Calculated properties

Crystal; Space group; System; Theory; Remark; Result; experiment
B2 ScAl; Pm-3m; -1% biaxial strain in the (001) plane; optB88-vdW; -; "density of states within about 0.2 eV of the Fermi level 0.424 states/eV per atom; mean Fermi velocity 4.343 10⁵ m/s; energy relative to the unstrained cell 0.515 meV/atom; mean in-plane stress, positive in tension -0.420 GPa"; -
CdPbSe₂; No. 123; -; PBEsol; -; density of states within about 0.2 eV of the Fermi level 0.172 states/eV per atom; -
Na₂SeO₄; No. 70; -; HSE06; -; calculated band gap 5.27 eV; -
TaVRu₂; No. 123; -2.25% biaxial strain in the (001) plane; revTPSS; -; "density of states within about 0.2 eV of the Fermi level 0.807 states/eV per atom; mean Fermi velocity 4.125 10⁵ m/s"; -
ordered Sn₀.₁Ge₀.₉; No. 160; -; GFN1-xTB (tight binding); doubtful: the k-mesh, or the interpolation on it, may be too coarse; density of states within about 0.2 eV of the Fermi level 0.056 states/eV per atom; -
orthorhombic MgSiN₂; No. 33; -1% biaxial strain in the (010) plane; HSE06+D4; -; calculated band gap 5.60 eV; unstrained MgSiN2 (wurtzite-type superstructure, orthorhombic, Pna21): band gap 5.6 eV (powder, X-ray absorption and emission spectroscopy)
SnSiGe2; P3m1; +2.4% uniaxial strain along [1-100]; PET-MAD-S 1.6 (machine-learned potential); -; "energy relative to the unstrained cell 3.713 meV/atom; uniaxial stress, positive in tension 2.030 GPa"; -
Ag₃Cd; No. 58; +1% biaxial strain in the (100) plane; PBE; -; volume 19.0 Å³/atom; -
Li₂CrI₆O₁₈; No. 143; -; PBE+U; -; formation energy -1.14 eV/atom; -
ordered Si₀.₅Ge₀.₂₅Sn₀.₂₅; No. 187; +1.2% biaxial strain in the (0001) plane; PBEsol; -; volume 24.4 Å³/atom; -
CoSO4; Cmcm; -; r2SCAN; without LO-TO splitting; highest zone-center phonon frequency 1218 cm-1; -
Cu₂NiAl; No. 225; -; SevenNet-l3i5 (machine-learned potential); without LO-TO splitting; highest zone-center phonon frequency 300 cm-1; -